lithium borocarbide (LiBC) [P6_3/mmc], pressure: 3 GPa
functional: PBEsol
volume: 7 Å³/atom

ordered In0.5Ga0.5Sb [P4/mmm]
functional: PBEsol
volume: 25 Å³/atom

HgSr2N2 [I4/mmm]
functional: PW91
volume: 20 Å³/atom

lithium carbodiimide (Li2CN2) [I4/mmm]
functional: PBEsol
volume: 12 Å³/atom
measured: volume = 11.78 Å³/atom (diffraction)